| Crystal | Space group | observed | Theory | Volume per atom [Å^3/atom] |
|---|---|---|---|---|
| zinc-blende ZnS | F-43m | volume 19.84 Å³/atom (diffraction) | PET-OMAD-S (machine-learned potential) | 19 |